- BaLaTe2 (R3m, no. 160): DFT-PBEsol lattice constant a 4.538 Å, lattice constant c 24.65 Å
- TaRuSi (Pnma): optPBE-vdW density of states within about 0.4 eV of the Fermi level 0.608 states/eV per atom
- ordered In0.75Ga0.25N (P-4m2, no. 115), V_In (q = 0) center (site 2 of 2), 32-atom supercell, elemental reference states: r2SCAN+rVV10 (remark: doubtful: it includes the strain energy of another functional's geometry) defect formation energy 6.57 eV
- ordered Mg0.875Zn0.125O (Cm, no. 8): B1WC calculated widest gap near the Fermi level 4.345 eV, calculated gap between filled and empty levels 4.345 eV
- Fe3Si (P63/mmc), In substituting for Si, 25% In: vdW-DF-cx density of states within about 0.4 eV of the Fermi level 0.929 states/eV per atom, spin polarisation near the Fermi level -19.86 %, net spin moment of the cell 24.11 μB, largest spin moment on one atom 2.043 μB
- C2CuNZr4 (R-3m, no. 166): DFT-r2SCAN lattice constant a 3.317 Å, lattice constant c 35.75 Å
- Pt4SSe5Te2 (P1, no. 1): HSE06+D3(BJ) density of states within about 0.4 eV of the Fermi level 0.181 states/eV per atom
- B4OsPu (Cmmm, no. 65): DFT-HSE06 (remark: not the ground state) density of states within about 0.4 eV of the Fermi level 0.114 states/eV per atom, spin polarisation near the Fermi level 17.36 %, largest spin moment on one atom 4.420 μB
- CrLi2NaO4 (100) surface (I-42m, no. 121), slab thickness = 12.5 Å: HISS net moment 0.12 μB/atom
- SrAuAg2 (R3m), Cd substituting for Ag (10-fold site), 1 in 16: DFT-r2SCAN substitution energy -0.15 eV
- Al3NiRu2U3 (P31m, no. 157): DFT-r2SCAN density of states within about 0.4 eV of the Fermi level 1.073 states/eV per atom, spin polarisation near the Fermi level 46.03 %, largest spin moment on one atom 1.833 μB
- NbPd8 (100) surface (I4/mmm, no. 139), slab thickness = 16.5 Å: SevenNet-l3i5 (machine-learned potential) surface energy 1.47 J/m2
- AlC3Mo2Nb2 (P6_3/mmc, no. 194): TASK density of states within about 0.4 eV of the Fermi level 0.418 states/eV per atom
- As4BeCdSn2 (I-42m, no. 121), Mg_Be center, 1 of 5 replaced: DFT-HSE06 calculated widest gap near the Fermi level 0.561 eV, calculated gap between filled and empty levels 0.561 eV
- MgRhSi2 (Cmcm), (010) surface, 13.4 Å film: DFT (LDA) density of states within about 0.2 eV of the Fermi level 0.278 states/eV per atom
- NiO2Sb (C222_1, no. 20), Ni_Sb (q = 0) center, 32-atom supercell, elemental reference states: DFT-HSE06 (remark: doubtful: it includes the strain energy of another functional's geometry) defect formation energy 0.04 eV
- Co6MgP4 (P-6m2, no. 187): DFT (LDA) density of states within about 0.4 eV of the Fermi level 0.583 states/eV per atom
- ClH2LuO2 (P2_1/m, no. 11): DFT-PBEsol calculated smallest direct gap 4.655 eV
- AgAu2Sn (P4/mmm, no. 123): DFT-PBEsol density of states within about 0.4 eV of the Fermi level 0.288 states/eV per atom
- Al2CoHf (P4/mmm, no. 123): DFT-r2SCAN lattice constant a 2.939 Å, lattice constant c 6.905 Å
- Ag7Cu2 (100) surface (P-1, no. 2), slab thickness = 9.6 Å: HISS (remark: doubtful: a label or description may not fit the structure that was computed) work function 3.95 eV
- As3BaGe7P9 (P1, no. 1): DFT-PBEsol volume 21.8 Å³/atom
- CuMg5 (10-10) surface (P-62m, no. 189), slab thickness = 18.4 Å: DFT (LDA) density of states within about 0.2 eV of the Fermi level 0.361 states/eV per atom
- ilmenite-type sodium manganese trichloride, V_Na (q = 0) center, 30-atom supercell, elemental reference states: MACE-MPA-0 (machine-learned potential) defect formation energy 2.74 eV
- Cu2SbTi (P4/mmm, no. 123), As_Sb center, 1 of 8 replaced: DFT-HSE06 substitution energy -0.40 eV
- Ag2F7InMg weberite, Cd_In center, 1 of 4 replaced: r2SCAN+D3(BJ)-ATM substitution energy 2.55 eV
- SSb2Te2 (Pm, no. 6), nanosheet, 2 ML: DFT (LDA) calculated band gap 0.36 eV
- GeMnPt (P-6m2, no. 187): DFT-HSE06 net moment 1.35 μB/atom; vs measured: GeMnPt (P-62c): saturation moment per atom = 1.1 μB (powder, 1.8 K, SQUID magnetometry)
- Al5Rh2 (P6_3/mmc, no. 194), Ti_Rh center (12-fold site), 1 of 8 replaced: DFT-PBEsol substitution energy 2.68 eV
- BiGaPt5 (P4/mmm, no. 123): HISS density of states within about 0.4 eV of the Fermi level 0.195 states/eV per atom
- Pd5V3 (Cmmm, no. 65), Nb_V center (next to 8 Pd and 4 V), 1 of 12 replaced: DFT-r2SCAN lattice constant a 7.721 Å, lattice constant b 7.843 Å, lattice constant c 3.772 Å, mean distance from the doped site to its 12 nearest neighbours 2.742 Å, change in volume per atom 1.037 %
- Au2Cu5Pd4 (100) surface (C2/m, no. 12), slab thickness = 12.8 Å: DFT (LDA) work function 4.91 eV